DFT results

Task: estimate the PBEsol result for Hf2TiSiO8 (P2/m) (external pressure of 9 GPa).
Answer: mean atomic volume 10 A^3/atom

Task: estimate the PBEsol result for chalcopyrite CdSiAs2.
Answer: mean atomic volume 24 A^3/atom

Task: estimate the PBEsol result for Ir3Pt2Ag (Cm).
Answer: mean atomic volume 15 A^3/atom

Task: estimate the SCC-DFTB (tight binding) result for lonsdaleite Si (under biaxial strain of -2.4% in the (11-20) plane).
Answer: mean atomic volume 20 A^3/atom
When unstrained Si (Fd-3m) is measured, the volume is 20.02 Å³/atom (298 K, diffraction).

Task: estimate the PET-OMat-S (machine-learned potential) result for NiPdGe2 (P21/m).
Answer: mean atomic volume 15 A^3/atom

Task: estimate the MACE-MPA-0 (machine-learned potential) result for VW2Si6 (Immm) ([100] axis strained uniaxially by +0.8%).
Answer: mean atomic volume 13 A^3/atom

Task: estimate the rVV10 result for C6H11NO2 (P-1) (remark: doubtful: the cell isn't fully relaxed).
Answer: mean atomic volume 8 A^3/atom
When C6H11NO2 (P-1) is measured, the volume is 8.07 Å³/atom (293 K, diffraction).

Q: What does r²SCAN+SOC give for ZrNbGa4 (P6/mmm)?
A: The mean atomic volume is 17 A^3/atom.

Task: estimate the CHGNet 0.3.0 (machine-learned potential) result for NpAsTe (P4/nmm) (+2% uniaxial strain along [001]).
Answer: mean atomic volume 25 A^3/atom

Q: What does rigid-ion Morse (force field) give for Mg3MnO4 (Pmmm) (-0.8% biaxial strain in the (010) plane)?
A: The mean atomic volume is 10 A^3/atom.

Task: estimate the OFR2 result for TiV4Nb (F-43m).
Answer: mean atomic volume 15 A^3/atom

Q: What does r2SCAN give for ZnFeCr3AlSe8 (R3m) (remark: not the ground state)?
A: The mean atomic volume is 21 A^3/atom.

Task: estimate the MACE-MPA-0 (machine-learned potential) result for pyrochlore Y2V2O7 (external pressure of 3 GPa).
Answer: mean atomic volume 12 A^3/atom

Q: What does PET-OMat-S (machine-learned potential) give for W3Si2 (P4/mbm) (+1% biaxial strain in the (001) plane)?
A: The mean atomic volume is 15 A^3/atom.

Q: What does PBEsol give for CoPt5 (C2/m)?
A: The mean atomic volume is 14 A^3/atom.

Task: estimate the PBEsol result for Be2SnPbPAs3 (P1).
Answer: mean atomic volume 22 A^3/atom

Q: What does PBEsol give for hexagonal-diamond Ge (P63/mmc) (+3% biaxial strain in the (11-20) plane)?
A: The mean atomic volume is 24 A^3/atom.
In experiments on unstrained Ge (Fd-3m), the volume is 22.63 Å³/atom (298 K, diffraction).

Q: What does AM05 give for AlPS2Se2 (P1)?
A: The mean atomic volume is 25 A^3/atom.

Q: What does PET-OMAD-S (machine-learned potential) give for HfPtNi4 (F-43m)?
A: The mean atomic volume is 12 A^3/atom.

Q: What does HSE06+D3 give for C6H4BrNO (P21/c)?
A: The mean atomic volume is 12 A^3/atom.
Experimentally, it has a volume of 12.52 Å³/atom (290 K, diffraction).

Task: estimate the PBEsol result for zircon-type ScVO4 (I41/amd) ([001] axis strained uniaxially by -2.4%).
Answer: mean atomic volume 12 A^3/atom
Measurements on unstrained ScVO4 (I41/amd) find a volume of 11.72 Å³/atom (diffraction).

Q: What does r2SCAN give for Ag3BiSe4 (P-43m)?
A: The mean atomic volume is 28 A^3/atom.

Q: What does PET-OMat-S (machine-learned potential) give for scheelite-type YVO4 (under biaxial strain of -2.4% in the (100) plane)?
A: The mean atomic volume is 12 A^3/atom.
Measurements on unstrained YVO4 (I41/amd) find a volume of 13.28 Å³/atom (diffraction).

Task: estimate the revTPSS result for KTlCdSnTe4 (I222).
Answer: mean atomic volume 33 A^3/atom

Task: estimate the MACE-MPA-0 (machine-learned potential) result for SrNb2O6 (Pmma).
Answer: mean atomic volume 14 A^3/atom
When SrNb2O6 (P21/c) is measured, the volume is 13.18 Å³/atom (diffraction).

Task: estimate the PBEsol result for CuAgAl2S3Te (Pm).
Answer: mean atomic volume 22 A^3/atom

Q: What does PBEsol+D3(BJ) give for SnPbGe2 (Pmc21)?
A: The mean atomic volume is 29 A^3/atom.

Task: estimate the r2SCAN result for Mn4Cu3Al (Immm) (external pressure of 12 GPa).
Answer: mean atomic volume 11 A^3/atom

Q: What does r²SCAN+rVV10 give for C10H12N2 (P21/c) (at 1.5 GPa)?
A: The mean atomic volume is 8 A^3/atom.
In experiments on C10H12N2 (P21/c) at ambient pressure, the volume is 9.28 Å³/atom (298 K, diffraction).

Q: What does PBEsol give for AlB2-type CrB2 (P6/mmm) (-0.5% uniaxial strain along [0001])?
A: The mean atomic volume is 7 A^3/atom.
In the lab, unstrained CrB2 (P6/mmm) shows a volume of 7.82 Å³/atom (diffraction).

Task: estimate the PBEsol result for TaTi2C2 (P63/mmc).
Answer: mean atomic volume 12 A^3/atom

Task: estimate the r²SCAN+D3(BJ) result for TaW3Se8 (Imm2).
Answer: mean atomic volume 21 A^3/atom